beryllium hexaaluminate (space group P21/c) | r2SCAN+rVV10 | calculated direct band gap: 6.38 eV
Ce1 P2 S7 Tl2 (space group P21/c) | GGA-PBEsol | magnetic moment per atom: 0.1 μB/atom
rock salt barium monoselenide (space group Fm-3m) | BEEF-vdW | average volume per atom: 38 Å^3/atom [lab value: volume = 35.94 Å³/atom (diffraction)]
hashemite (barium chromate(VI)) | r²SCAN | formation energy: -2.6 eV per atom [lab value: formation enthalpy = -1446 kJ/mol]